Simulation summary

Formula	Space group	System	Theory	Remark	Result	measured
Pb<sub>2</sub>Al<sub>2</sub>O<sub>5</sub>	No. 15	-	r²SCAN	-	cell volume per atom 15.6 Å³ per atom	-
CeNF	P4/nmm	-	r2SCAN+rVV10	-	calculated density 6.62 g/cm³; cohesive energy 6.22 eV/atom	-
SrTiN<sub>2</sub>	No. 129	-	r²SCAN	without LO-TO splitting	maximum zone-center phonon frequency (no LO-TO splitting) 824 cm⁻¹	-
wurtzite CdS	P63mc	-	r²SCAN	-	calculated density 4.72 g/cm³; ΔE vs. competing phases -416 meV/atom; cohesive energy 2.82 eV/atom	density 4.82 g/cm³ (300 K), cohesive energy 128 kcal/mol
Tl<sub>3</sub>MoO<sub>4</sub>(HTeO<sub>3</sub>)·2H<sub>2</sub>O	No. 2	-	HSE	-	computed band gap 3.45 eV	-
ArZrCl3	P63/mmc	-	r2SCAN+rVV10	-	calculated density 2.83 g/cm³; ΔE vs. competing phases 11 meV/atom; cohesive energy 3.69 eV/atom; D(E<sub>F</sub>) 0.08 per eV per atom	-
Li<sub>2</sub>PtO<sub>3</sub>	No. 12	-	HSE	-	computed minimum direct energy gap 3.81 eV	band gap 2.3 eV (UV-visible reflectance)
Y<sub>2</sub>AgI<sub>2</sub>	No. 164	wavelength: 1550, thickness: 10	GGA-PBE	-	plasma energy (minimum over polarisation directions) 0.16 eV; optical transmission window width above the lowest-energy plasmon 0.00 eV; reflectivity at 1550 nm 53 %; −Re(ε)/Im(ε) at a wavelength of 1550 nm 0.09; lightness index L* 56; CIELAB a* 4	-